{"compound": "Mo1 N2 Nb1", "space_group": "R3̄m, #166", "method": "PET-OMAD-S (machine-learned potential)", "remark": "doubtful: it relaxed to a cell whose proportions differ from the given one's by over 8%; without LO-TO splitting", "highest optical phonon frequency at Γ [cm^-1]": 552}
{"compound": "Au1 Cl6 K2 Mn1", "space_group": "P3̄m1, #164", "method": "MACE-MPA-0 (machine-learned potential)", "remark": "without LO-TO splitting", "highest optical phonon frequency at Γ [cm^-1]": 240}
{"compound": "β-LiAl", "space_group": "Fd-3m", "system": "+2% biaxial strain in the (111) plane", "method": "r2SCAN", "remark": "without LO-TO splitting", "highest optical phonon frequency at Γ [cm^-1]": 370}
{"compound": "Ga1 In1 S3", "space_group": "R3c, #161", "method": "r2SCAN", "remark": "without LO-TO splitting", "highest optical phonon frequency at Γ [cm^-1]": 355}
{"compound": "Hf2 N1 S1", "space_group": "P4/mmm, #123", "method": "PET-OMAD-S (machine-learned potential)", "remark": "without LO-TO splitting", "highest optical phonon frequency at Γ [cm^-1]": 442}
{"compound": "vacancy-ordered double perovskite Cs2TeCl6", "space_group": "Fm-3m", "method": "PBEsol", "remark": "without LO-TO splitting", "highest optical phonon frequency at Γ [cm^-1]": 279, "measured": "highest zone-centre phonon = 289 cm⁻¹ (single crystal, Raman)"}
{"compound": "MnP-type NiSi", "system": "P = 15 GPa", "method": "PBEsol", "remark": "without LO-TO splitting", "highest optical phonon frequency at Γ [cm^-1]": 446, "measured": "NiSi (Pnma): highest zone-centre phonon = 398 cm⁻¹ (film, Raman scattering at room temperature)"}
{"compound": "Nb1 O6 Ta1 Zn1", "space_group": "P4₂nm, #102", "method": "PET-OMat-S (machine-learned potential)", "remark": "without LO-TO splitting", "highest optical phonon frequency at Γ [cm^-1]": 838}
{"compound": "Au2 La1", "space_group": "P6/mmm, #191", "method": "PBEsol", "remark": "without LO-TO splitting", "highest optical phonon frequency at Γ [cm^-1]": 137}
{"compound": "Hg1 Mg1 Se1 Te1", "space_group": "R3m, #160", "method": "RPBE", "remark": "without LO-TO splitting", "highest optical phonon frequency at Γ [cm^-1]": 272}
{"compound": "ordered Ge₀.₃₇₅Si₀.₆₂₅", "space_group": "Amm2, #38", "system": "+1.5% biaxial strain parallel to (001)", "method": "r2SCAN", "remark": "without LO-TO splitting", "highest optical phonon frequency at Γ [cm^-1]": 476}
{"compound": "CsCl-type CdAg", "method": "PBEsol", "remark": "without LO-TO splitting", "highest optical phonon frequency at Γ [cm^-1]": 138}
{"compound": "α-PbO", "space_group": "P4/nmm, #129", "system": "ε_biax = +2.25% in the (001) plane, all other strains zero", "method": "rev-vdW-DF2", "remark": "without LO-TO splitting", "highest optical phonon frequency at Γ [cm^-1]": 368}
{"compound": "O4 Ta1 Y1", "space_group": "I4₁md, #109", "method": "PBE", "remark": "without LO-TO splitting", "highest optical phonon frequency at Γ [cm^-1]": 801, "measured": "O4 Ta1 Y1 (M fergusonite (monoclinic)): highest zone-centre phonon = 825 cm⁻¹ (Raman-active modes only, Raman spectroscopy)"}
{"compound": "Al2 N1 P1", "space_group": "P3m1, #156", "method": "MACE-MPA-0+D3(BJ) (machine-learned potential)", "remark": "without LO-TO splitting", "highest optical phonon frequency at Γ [cm^-1]": 722}
{"compound": "Sn2Si6CGe7", "space_group": "P3m1", "method": "PET-OMat-S (machine-learned potential)", "remark": "without LO-TO splitting", "highest optical phonon frequency at Γ [cm^-1]": 695}